compound; symmetry; system; theory; remark; result; measured
Fr6O2IBr; P-6m2; -; HLE17; doubtful; harmonic average of the effective mass of holes over crystal directions 4.163 m₀; -
ZrRu2Si; Fm-3m; -; DFT (LDA); -; computed bandgap energy 0.26 eV; -
Ca2Al3; Immm; -; SOGGA; -; mean atomic volume 23.9 Å^3/atom; -
Ga2SeS; P3m1; +1.5% [1-100] uniaxial strain; r²SCANh; -; computed min. direct gap 2.191 eV; -
Ga4BP4Sb; R3m; -; rev-vdW-DF2; -; computed bandgap energy 0.00 eV; -
RbKIn2PbSn; Imm2; -; MS-PBEl; -; computed bandgap energy 0.00 eV; -
CsLiCu2Br4; I222; +0.5% [100] uniaxial strain; vdW-DF3-opt1; -; "ΔE vs. the undeformed cell 0.014 meV/atom; stress along the uniaxial loading direction (positive for tension) 0.076 GPa"; -
MgCd3S4; I-42m; -; DFT (LDA); doubtful: it includes the strain energy of another functional's geometry; ΔE_f -0.87 eV per atom; -
Ti4CuAg; Cmmm; -; hybrid DFT (HSE06); -; lowest q = 0 optical phonon frequency ν_opt (minus sign if imaginary) 103.5 1/cm; -
InSeO3F; P2_1/m; -; r²SCAN+rVV10; -; harmonic average of the effective mass of holes over crystal directions 1.424 m₀; -
AuCuIn2Se4; I-4; -; CAM-B3LYP; -; mean atomic volume 26.5 Å^3/atom; -
AgNi; Pm-3m; -; DFT (r2SCAN); -; magnetic moment 0.15 μB/atom; -
Cs2CdCl3I; I4mm; in the Cs2PbCl3I lattice; HISS+SOC; -; computed bandgap energy 4.08 eV; -
SrHgC2O6; R-3; -; DFT (r2SCAN); -; effective mass of electrons 0.85 m₀; -
CdZnSSe; R3m; -; PBEsol on HSE06 bands + spin-orbit coupling; -; "hole mobility in the ab plane at 300 K 82.92 cm² V⁻¹ s⁻¹; c-axis μ_p at 300 K 17.14 cm² V⁻¹ s⁻¹; hole mobility along the stress direction at 300 K 17.14 cm² V⁻¹ s⁻¹; average hole mobility perpendicular to the stress at 300 K 82.92 cm² V⁻¹ s⁻¹"; -
Ca3PBr3; Pm-3m; -1% uniaxial strain along [001]; DFT-PBEsol; -; computed bandgap energy 1.47 eV; -
tricobalt nitride; P6_322; under uniaxial strain of +1.5% in the [0001] direction, other dimensions fixed; hybrid DFT (HSE06); doubtful: the cell isn't fully relaxed; "electronic density of states near the Fermi level (within about 0.2 eV) 0.141 states/eV per atom; spin polarization near the Fermi level -43.15 %; maximum spin magnetic moment on a single atom 2.102 μB; ΔE vs. the undeformed cell 71.64 meV/atom; stress along the uniaxial loading direction (positive for tension) 3.300 GPa"; -
wurtzite cadmium(II) selenide; -; +0.75% [11-20] uniaxial strain; DFT-PBEsol; -; lowest q = 0 optical phonon frequency ν_opt (minus sign if imaginary) 32.98 1/cm; -
BaCrF6; R-3m; -; r²SCAN+rVV10; -; "spin polarization near the Fermi level 100 %; maximum spin magnetic moment on a single atom 1.781 μB"; -
Mg4CdSe5; R3m; -; DFT (r2SCAN); -; "length of lattice vector a 4.233 angstrom; lattice parameter c 51.80 angstrom; density ρ 3.746 g/cm3; mean nearest-neighbour (NN) spacing 2.581 angstrom"; -
LaCuPt2Zn2; Cccm; -; hybrid DFT (HSE06); -; mean atomic volume 17.7 Å^3/atom; -
xenotime yttrium orthophosphate; I4_1/amd; -; DFT-PBEsol; -; "lowest q = 0 optical phonon frequency ν_opt (minus sign if imaginary) 111.4 1/cm; lattice thermal conductivity at 300 K, averaged over x, y and z 15.72 W/m·K; lattice thermal conductivity κ_⊥ (normal to c) at 300 K 13.48 W/m·K; lattice thermal conductivity in the c direction at 300 K 20.19 W/m·K; lattice thermal conductivity (κ_xx + κ_yy + κ_zz)/3 at 300 K with one isotope per element 15.74 W/m·K"; thermal conductivity = 12.02 W/(m K) (polycrystal, 98% dense, 293 K, from thermal diffusivity and specific heat)
Ti2C; P-3m1; -; r²SCAN+SOC; -; mean atomic volume 13.3 Å^3/atom; -
Cr2SnGe3; Amm2; -; DFT (r2SCAN); -; ΔE_f 0.35 eV per atom; -
Sr3Sc2Ag2O5Se2; I4/mmm; -; hybrid DFT (HSE06); -; computed bandgap energy 2.32 eV; band gap = 2.4 eV (polycrystal, 295 K, diffuse reflectance)
In2Al2PAs3; P-4m2; biaxial ε_∥ = +2%, (110) plane; DFT-PBEsol; without LO-TO splitting; top zone-centre optical mode 362 1/cm; -
Ge3TiO8; Pmmm; -; DFT (r2SCAN); without LO-TO splitting; top zone-centre optical mode 852 1/cm; -
HfCl2; R3m; -; HSE06+D3; -; highest Γ-point phonon frequency of the simulation cell 321.4 1/cm; -
Zr2SSe2Te; P3m1; -; r²SCAN+rVV10; without LO-TO splitting; top zone-centre optical mode 302 1/cm; -
Sr2Mg2HfScAu4; C222; -; HISS+SOC; -; mean atomic volume 24.4 Å^3/atom; -
CdZn3S2Se2; Amm2; -; hybrid DFT (HSE06); -; "length of lattice vector a 4.016 angstrom; cell length b 8.011 angstrom; lattice parameter c 11.38 angstrom; density ρ 4.813 g/cm3; mean nearest-neighbour (NN) spacing 2.416 angstrom; average bond length from S to its 4 closest atoms 2.422 angstrom"; -
Ag2CdZn3Al2S8; P1; -; DFT (r2SCAN); -; ΔE_f -0.94 eV per atom; -